Q: What does vdW-DF2 give for AlSb (on the lattice of GaSb)?
A: The VRH shear modulus G is 25.95 GPa, the VRH-averaged elastic modulus E is 62.57 GPa, the C11 is 60.49 GPa, the C12 is 22.87 GPa and the C44 is 32.20 GPa.
In the lab, unstrained AlSb (F-43m) shows a shear modulus of 32.5 GPa (isotropic average) and a C12 of 43.4 GPa. In the lab, unstrained AlSb (ZnS type, F-43m) shows a C11 of 89.4 GPa (single crystal, adiabatic). In the lab, unstrained AlSb (sphalerite, F-43m) shows a C44 of 41.55 GPa (300 K, ultrasonic wave propagation). In the lab, unstrained AlSb (zincblende, F-43m) shows a Young's modulus of 79.4 GPa (isotropic polycrystal average).

Task: estimate the GGA-PBE result for Y4LaMg5 (space group No. 123).
Answer: E_form -0.1 eV per atom

Task: estimate the GGA-PBE result for Mn2LaGe2 (space group No. 139) (-4.5% biaxial strain in the (001) plane, other dimensions held).
Answer: average nearest-neighbour interatomic distance 2.525 Å, shortest bond length from La to its first coordination sphere 3.068 Å and longest center-to-vertex distance in the La coordination polyhedron 3.390 Å

Task: estimate the GGA-PBEsol result for Cs2ZrWCl6 (space group P-3m1).
Answer: E_form -1.4 eV per atom

Task: estimate the GGA-PBEsol result for HfSiC2 (space group P63mc).
Answer: electron band mass 0.50 mₑ

Task: estimate the GGA-PBE result for VTiZr2Si4 (space group No. 47).
Answer: cell volume per atom 16 Å3/atom

Task: estimate the r²SCAN result for In3GaTe3Se (space group Immm) (+1.6% uniaxial strain along [100]).
Answer: density of states N(E) averaged over approximately EF ± 0.2 eV 0.400 states/eV per atom and uniaxial tensile stress (negative in compression) 1.186 GPa

Q: What does PBE+U give for SrV2Al2O7 (space group P1)?
A: The total magnetic moment per atom is 0.3 μB per atom.